| Crystal | Symmetry | System | measured | Method | Remark | Magnetic moment [μB/atom] |
|---|---|---|---|---|---|---|
| CuS2C2O6H6 | #2 | - | - | DFT (r2SCAN) | - | 0.1 |
| CoNi2In3 | #164 | - | - | DFT (r2SCAN) | - | 0.3 |
| Mn3Fe3Co2Ni2 | #99 | - | - | SOGGA | doubtful | 0.9 |
| α-MoCl4 | #12 | with the lattice vectors of NbCl4 | - | MS-B86bl | doubtful: the cells may be in different spin or electronic states, so their differences needn't come from the stated change | 0.2 |
| Fe2TeS6 | #136 | pressure: 10 GPa | - | AM05 | - | 0.3 |
| Y3CoAg2 | P4/mmm | - | - | WC | - | 0.1 |
| UIrSi | Pnma | +1.5% biaxial strain in the (001) plane | - | DFT (r2SCAN) | - | 0.6 |
| Cr4PdAlS8 | F-43m | spins tetrahedral | - | DFT-PBEsol | - | 0.0 |
| Os2Co3Ge | P-3m1 | - | - | DFT-PBEsol | doubtful | 0.2 |
| D019 MoCo3 | #194 | -2% [1-100] uniaxial strain | - | DFT (LDA) | - | 0.1 |
| CuNi2In | I-4m2 | on the lattice of PtNi2In | - | rMS-RPBEl | - | 0.0 |
| MnFe8Co3Pt4 | P4mm | - | - | hybrid DFT (HSE06) | - | 2.2 |
| CoPd3Ni3 | #160 | - | - | DFT-PBEsol | - | 0.7 |
| RuCoCuAl | #99 | - | - | rev-vdW-DF2 | - | 0.4 |
| LiLa2RuO6 | #12 | - | - | BLYP+SOC | - | 0.3 |
| MnCd2 | #123 | - | - | hybrid DFT (HSE06) | not the ground state | 1.3 |
| FeIr2Zn | R-3m | spins tetrahedral | - | DFT-PBEsol | - | 0.0 |
| USiS | #129 | (001) in-plane biaxial strain of +2.4% | - | PBEsol+SOC | - | 0.4 |
| Y5CoPd4 | #123 | - | - | DFT-PBEsol | - | 0.1 |
| L12 FePd3 | #221 | - | saturation moment per atom 1.1 μB (magnetic induction) | DFT (r2SCAN) | - | 1.1 |
| GdZn2SiGe | #123 | - | - | DFT (LDA) | - | 1.4 |
| NdPd2Sn2 | #139 | -3% [100] uniaxial strain | - | DFT-PBEsol | - | 0.7 |
| ErPtSb | #216 | - | - | r2SCAN+SOC | - | 1.0 |
| La2FeIn | #123 | - | - | PBEsol+SOC | - | 0.2 |
| CoMn2VO6 | #1 | with the lattice vectors of CoMn2NbO6 | - | hybrid DFT (HSE06) | doubtful | 0.2 |
| FeAl | #221 | -1% [110] uniaxial strain | - | hybrid DFT (HSE06) | doubtful: the cells may be in different spin or electronic states, so their differences needn't come from the stated change | 0.5 |
| FePdS2 | #187 | uniaxially strained by -3% along [0001], zero transverse strain | - | hybrid DFT (HSE06) | - | 0.7 |
| MnPd3Ni4 | #139 | - | - | optB88-vdW | - | 0.8 |
| TiVFeCo | #216 | (001) in-plane biaxial strain of +1.6% | - | WC | - | 0.4 |
| VCo7 | P-6m2 | - | - | DFT (r2SCAN) | doubtful | 1.1 |
| YNi2O6 | #162 | - | - | TPSS | - | 0.1 |
| Li2CrBr4 | C2/m | -0.8% biaxial strain in the (010) plane | - | DFT-PBEsol | - | 0.0 |